First-principles data

We ran SCC-DFTB (tight binding) on a neutral single vacancy (VSi) in hexagonal diamond Si [P6_3/mmc] (48-atom cell) and found that its calculated widest gap in the density of states around EF is 1.016 eV and its calculated E_gap (HOMO-LUMO) is 0.000 eV. When undoped Si (4-layer polytype, P63/mmc) is measured, the band gap is 1.2 eV (optical transmission).

We ran DFT (PBEsol) on a neutral vacant Se site (VSe) (site 1 of 8) in triclinic ZnHg2Cd5Se8 [P1] (32-atom cell) and found that its calculated widest gap in the density of states around EF is 0.811 eV and its calculated E_gap (HOMO-LUMO) is 0.811 eV.

We ran DFT (PBEsol) on a neutral vacant O site (VO) (site 2 of 6) in orthorhombic MoZrHf2O8 [Amm2] (24-atom cell) and found that its calculated widest gap in the density of states around EF is 1.250 eV and its calculated E_gap (HOMO-LUMO) is 0.763 eV.

When novgorodovaite (CaCH2O3Cl) is calculated with r2SCAN+D4, the calculated widest gap in the density of states around EF is 4.021 eV and the calculated E_gap (HOMO-LUMO) is 4.021 eV.

When N substituting for O (site 1 of 6) in Mg3Al2O6 [R3m] (5.56% N) is calculated with DFT (PBEsol), the calculated widest gap in the density of states around EF is 2.189 eV and the calculated E_gap (HOMO-LUMO) is 0.414 eV.

We ran DFT (PBE) on a neutral vacant As site (VAs) in orthorhombic Al4P3As [Amm2] (under -1% of biaxial strain in the (001) plane, 32-atom cell) and found that its calculated widest gap in the density of states around EF is 0.752 eV and its calculated E_gap (HOMO-LUMO) is 0.028 eV.

We ran DFT (r2SCAN) on rhombohedral Ag3SBr [R3] and found that its calculated widest gap in the density of states around EF is 0.968 eV and its calculated E_gap (HOMO-LUMO) is 0.968 eV. As measured, Ag3SBr (cubic anti-perovskite, Pm-3m) has a band gap of 0.97 eV (film, photothermal deflection spectroscopy).

When S at the Cl position (SCl) (9-fold site) in orthorhombic SrBaF2Cl2 [Imma] (1 in 8) is calculated with HSE06@PBE, the calculated widest gap in the density of states around EF is 3.849 eV, the calculated E_gap (HOMO-LUMO) is 1.921 eV, the net spin magnetic moment per cell is 1 μB and the largest on-site spin moment is 0.436 μB.

When cubic MoLiCsO4 [F-43m] is calculated with AM05, the calculated widest gap in the density of states around EF is 4.480 eV and the calculated E_gap (HOMO-LUMO) is 4.480 eV. Experiment gives MoLiCsO4 (F-43m) an optical gap of 4.2 eV (single crystal, optical absorption edge).

We ran DFT (r2SCAN) on trigonal AlIn2N3 [P3m1] and found that its calculated widest gap in the density of states around EF is 0.574 eV and its calculated E_gap (HOMO-LUMO) is 0.574 eV.

We ran HSE06@PBE on rhombohedral Ga2PAs [R3m] and found that its calculated widest gap in the density of states around EF is 1.847 eV and its calculated E_gap (HOMO-LUMO) is 1.847 eV. Experiment gives Ga2PAs (alloy, F-43m) a band gap of 2.0 eV (300 K).

We ran r2SCAN+D4 on Sr at the La position (SrLa) in hexagonal La2O3 [P-3m1] (16.7% Sr) and found that its calculated widest gap in the density of states around EF is 4.631 eV and its calculated E_gap (HOMO-LUMO) is 0.000 eV. Experiment gives undoped La2O3 (P-3m1) a band gap of 5.5 eV.